{"formula": "orthorhombic Rh3 Te2", "sg": "Cmcm", "xc": "r2SCAN", "formation energy [eV per atom]": -0.29}
{"formula": "orthorhombic Sb1 Sc3 Te2", "sg": "Immm", "case": "(103) face", "xc": "r2SCAN", "surface energy [J/m²]": 0.44}
{"formula": "hexagonal Ba1 Hf1 O9 Si3", "sg": "P-6c2", "xc": "Boltzmann equation in r2SCAN", "share of the lattice thermal conductivity that is tunnelling between modes at 300 K by the Boltzmann equation in r2SCAN [%]": 10.52, "ratio of the best direction's lattice thermal conductivity to the worst's at 300 K by the Boltzmann equation in r2SCAN": 1.57, "lattice thermal conductivity in its worst direction at 300 K by the Boltzmann equation in r2SCAN [W/(m K)]": 2.36, "mean width of the phonons, as a share of their frequency, at 300 K by the Boltzmann equation in r2SCAN [%]": 1.78, "mean lattice thermal conductivity in r2SCAN at 300 K [W/(m K)]": 2.81}
{"formula": "orthorhombic Ge2 Hf1", "sg": "Cmcm", "xc": "r2SCAN", "formation energy [eV per atom]": -0.48}
{"formula": "tetragonal Ag1 Bi1 O1 Se1", "sg": "P4/nmm", "xc": "HSE06", "calculated least direct gap [eV]": 1.37, "calculated band gap with spin-orbit coupling [eV]": 0.88, "experiment": "band gap 0.96 eV (powder, optical characterization)"}
{"formula": "tetragonal Ag5 Zn4", "sg": "I4/mmm", "xc": "r2SCAN", "magnetic moment [μB per atom]": 0.00}
{"formula": "tetragonal Be1 P2 Sn1", "sg": "I-42d", "xc": "HSE06", "lattice thermal conductivity along a at 300 K by the Boltzmann equation in HSE06 [W/(m K)]": 39.36, "lattice thermal conductivity along b at 300 K by the Boltzmann equation in HSE06 [W/(m K)]": 39.36, "lattice thermal conductivity along c at 300 K by the Boltzmann equation in HSE06 [W/(m K)]": 35.73, "free path beyond which half of the heat is carried at 300 K by the Boltzmann equation in HSE06 [nm]": 453.2, "mean lattice thermal conductivity with one isotope of each element at 300 K by the Boltzmann equation in HSE06 [W/(m K)]": 45.39, "share of the heat-carrying phonons' scattering that is by four-phonon collisions at 300 K by the Boltzmann equation in HSE06 [%]": 6.0}
{"formula": "MnPt2Au", "sg": "P4/mmm", "xc": "r2SCAN", "shear modulus [GPa]": 69, "Young's modulus [GPa]": 184}
{"formula": "orthorhombic Al2 Pd5 Zn1", "sg": "Pbam", "xc": "r2SCAN+rVV10", "shear modulus [GPa]": 71, "Young's modulus [GPa]": 188}
{"formula": "rhombohedral Bi1 Sb1 Se2 Te1", "sg": "R3m", "xc": "r2SCAN", "formation energy [eV per atom]": -0.31}
{"formula": "cubic C4 Ta3 Ti1", "sg": "Pm-3m", "xc": "G₀W₀@r2SCAN", "lifetime of electrons at 2 eV by G0W0 [fs]": 8.7, "inelastic mean free path of electrons at 2 eV by G0W0 [nm]": 3.9, "inelastic mean free path of electrons at 5 eV by G0W0 [nm]": 1.5, "lifetime of holes at 2 eV by G0W0 [fs]": 14.0, "inelastic mean free path of holes at 2 eV by G0W0 [nm]": 10.1}
{"formula": "tetragonal F5 K2 V1", "sg": "P4/mmm", "xc": "r2SCAN", "volume [Å³ per atom]": 17.3}
{"formula": "Sr2La2O5", "sg": "Cmce", "xc": "HSE06", "magnetic moment [μB per atom]": 0.00}
{"formula": "triclinic Al1 Gd3 O6", "sg": "P-1", "xc": "HSE06", "calculated band gap [eV]": 4.82}
{"formula": "tetragonal Ba1 Cu6 P2", "sg": "P4/mmm", "xc": "r2SCAN", "shear modulus [GPa]": 33, "Young's modulus [GPa]": 87}
{"formula": "Fe3Ir", "sg": "P4/mmm", "xc": "r2SCAN", "shear modulus [GPa]": 104, "Young's modulus [GPa]": 269}
{"formula": "rhombohedral ordered Mg2Ge0.5Si0.5", "sg": "R-3m", "xc": "r2SCAN", "share of the positive part of the expansion at 300 K that modes with a negative Grüneisen parameter cancel, by r2SCAN [%]": 0.00, "mean linear thermal expansion at 300 K in the full quasi-harmonic approximation by r2SCAN [10⁻⁶/K]": 15.4, "highest thermal expansion in any direction at 300 K by r2SCAN [10⁻⁶/K]": 14.5, "lowest thermal expansion in any direction at 300 K by r2SCAN [10⁻⁶/K]": 14.5, "thermal expansion along the least expanding axis at 300 K by r2SCAN [10⁻⁶/K]": 14.5}
{"formula": "orthorhombic Ta4 Ti1 W3", "sg": "Pmmm", "xc": "the Boltzmann equation for a metal (r2SCAN, scaled by Ziman's formula, with PBEsol's spin-orbit correction)", "phonon-limited resistivity at 77 K by Ziman's formula in r2SCAN, with any correction for spin-orbit coupling [μΩ cm]": 2.95}
{"formula": "tetragonal Al2 Cu1 Rh3", "sg": "P4/mmm", "case": "(110) face", "xc": "r2SCAN", "surface energy [J/m²]": 2.16}
{"formula": "monoclinic Cd2 Te3 Zn1", "sg": "Cc", "xc": "AMSET without the carriers' screening of phonons (r2SCAN's bands fitted to HSE06's, with spin-orbit coupling)", "share of polar phonons in the pure crystal's scattering of electrons at 600 K [%]": 95, "ratio of the best axis's peak power factor with electrons at 600 K by AMSET to the worst axis's at that doping": 1.0, "peak power factor with electrons at 600 K by AMSET along the best axis [μW/(cm K²)]": 4.9, "conductivity with 10¹⁹ electrons per cm³ at 600 K by AMSET [S/cm]": 271, "mobility with 10¹⁹ electrons per cm³ at 600 K by AMSET [cm²/(V s)]": 169}
{"formula": "Tb3Co2Zn3", "sg": "Cmcm", "case": "wavelength: 633, thickness: 10", "xc": "r2SCAN, for the best-conducting or the mean polarisation", "energy of the lowest plasmon for the best-conducting or the mean polarisation [eV]": 13.71}
{"formula": "ZrTa3C4", "sg": "I4/mmm", "xc": "G₀W₀@r2SCAN", "lifetime of electrons at 2 eV by G0W0 [fs]": 10.0, "inelastic mean free path of electrons at 2 eV by G0W0 [nm]": 7.2, "inelastic mean free path of electrons at 5 eV by G0W0 [nm]": 1.3, "lifetime of holes at 2 eV by G0W0 [fs]": 15.5, "inelastic mean free path of holes at 2 eV by G0W0 [nm]": 11.7}
{"formula": "Sr4GaSi3", "sg": "Amm2", "xc": "r2SCAN", "magnetic moment [μB per atom]": 0.00}
{"formula": "tetragonal F6 Na1 Re1", "sg": "P4_2/mcm", "xc": "HSE06", "calculated least direct gap [eV]": 1.93}